{"compound": "GaSb(110)", "system": "17.6 Å thick layer", "observed": "electron affinity = 4.06 eV (single crystal, (110) face, photoelectric threshold minus gap)", "method": "GGA-PBE", "electron affinity [eV]": 4.07}
{"compound": "AlO₄ScZn", "space_group": "#74", "system": "neutral Sc_Al, relative to the pure elements, supercell of 28 atoms", "method": "LDA", "remark": "doubtful", "defect formation enthalpy ΔH_f [eV]": -0.88}
{"compound": "AlBN₂", "space_group": "#160", "system": "neutral B_Al, relative to the pure elements, supercell of 28 atoms", "method": "GGA-PBEsol", "defect formation enthalpy ΔH_f [eV]": -0.20}
{"compound": "Ti2CSn MAX phase", "space_group": "P63/mmc", "system": "neutral H interstitial, 32-atom cell", "method": "LDA", "density of states within about 0.4 eV of the Fermi energy [states/eV per atom]": 0.468}
{"compound": "ZrWGa6", "space_group": "C2/m", "system": "Ge substituting for Ga (next to 8 Ga, 3 W and 1 Zr), 5.56% Ge", "method": "GGA-PBE", "density of states within about 0.4 eV of the Fermi energy [states/eV per atom]": 0.348}
{"compound": "MgGeN2", "space_group": "P3m1", "system": "(11-20) surface, 8.1 Å film", "method": "PBE+D3", "remark": "doubtful: it includes the strain energy of another functional's geometry", "E_surf [J m⁻²]": 1.41}
{"compound": "In", "space_group": "Im-3m", "system": "(110) surface, 8.1 Å film", "observed": "In (I4/mmm): mean surface energy = 0.6 J/m²", "method": "PBE+D3", "remark": "doubtful: it includes the strain energy of another functional's geometry", "E_surf [J m⁻²]": 0.45}
{"compound": "As₃Co₄S₄Sb", "space_group": "#146", "method": "PET-OMat-S+D3(BJ) (machine-learned potential)", "incompressibility [GPa]": 144}
{"compound": "Lu₂NbO₈Ta", "space_group": "#3", "system": "neutral Cuᵢ, relative to the pure elements, supercell of 24 atoms", "method": "MACE-MPA-0+D3(BJ) (machine-learned potential)", "defect formation enthalpy ΔH_f [eV]": 3.90}
{"compound": "Ga₂SeTe", "space_group": "#160", "method": "PET-MAD-S 1.6+D3(BJ) (machine-learned potential)", "V/N [Å³ per atom]": 27.3}
{"compound": "AlN(110)", "space_group": "#216", "system": "4.6 Å thick layer", "method": "r²SCAN+rVV10", "E_surf [J m⁻²]": 2.79}
{"compound": "CoFe₂Mn₂(100)", "space_group": "#12", "system": "11.5 Å thick layer", "method": "RPBE", "net magnetization [μ_B/atom]": 2.13}
{"compound": "GeHg₂Se₄", "space_group": "#5", "observed": "GeHg2Se4 (tetragonal, low-temperature modification, I-4): density = 7.2 g/cm³ (calculated from X-ray cell)", "method": "GGA-PBE", "cell length a [Å]": 8.225, "b-axis length [Å]": 11.68, "unit-cell edge length c [Å]": 5.815, "density [g/cm3]": 6.635, "mean nearest-neighbour distance [Å]": 2.502, "average distance from Ge to its 4 nearest neighbors [Å]": 2.414}
{"compound": "MoSSe", "space_group": "P3m1", "system": "sheet, 2 layers", "method": "r²SCAN+D3(BJ)", "mean nearest-neighbour distance [Å]": 2.446, "z_max − z_min of the atomic positions [Å]": 9.663, "mean spacing of neighbouring layers [Å]": 6.508}
{"compound": "Mg₂Sb₂Yb(0001)", "space_group": "#164", "system": "22.2 Å thick layer", "method": "r²SCAN+D3(BJ)", "remark": "4f levels left out", "computed energy gap [eV]": 1.33}
{"compound": "Mo2SiGe3", "space_group": "Pmc21", "system": "neutral Ge interstitial, 24-atom cell", "method": "optB86b-vdW", "density of states within about 0.4 eV of the Fermi energy [states/eV per atom]": 0.332}
{"compound": "Ge₂NiZr(100)", "space_group": "#31", "system": "5.9 Å thick layer", "method": "r²SCAN", "density of states within about 0.2 eV of the Fermi energy [states/eV per atom]": 0.522}
{"compound": "BiITe", "space_group": "#156", "method": "r²SCAN+D3(BJ)", "V/N [Å³ per atom]": 38.6}
{"compound": "C", "system": "As_C in a sheet, 1 out of 32", "method": "GGA-PBE", "remark": "doubtful", "IP [eV]": 4.28}
{"compound": "CoCu(11-20)", "space_group": "#187", "system": "9.9 Å thick layer", "method": "RPBE", "net magnetization [μ_B/atom]": 0.81}
{"compound": "GaP", "observed": "volume = 20.24 Å³/atom (diffraction)", "method": "PBE+D3(BJ)", "V/N [Å³ per atom]": 20.4}
{"compound": "GeNi", "system": "(010)-oriented film, t ≈ 10 Å, outermost Ni atoms replaced with Pt", "method": "r²SCAN", "vacuum work function [eV]": 4.99}
{"compound": "Nb₅Se₄", "space_group": "#87", "system": "neutral Nbᵢ, 27-atom cell, Nb-rich growth conditions", "method": "LAK", "remark": "doubtful: it includes the strain energy of another functional's geometry", "defect formation enthalpy ΔH_f [eV]": 3.49}
{"compound": "Al₂CTe(11-20)", "space_group": "#160", "system": "5.4 Å thick layer", "method": "PET-OMAD-S (machine-learned potential)", "E_surf [J m⁻²]": 0.74}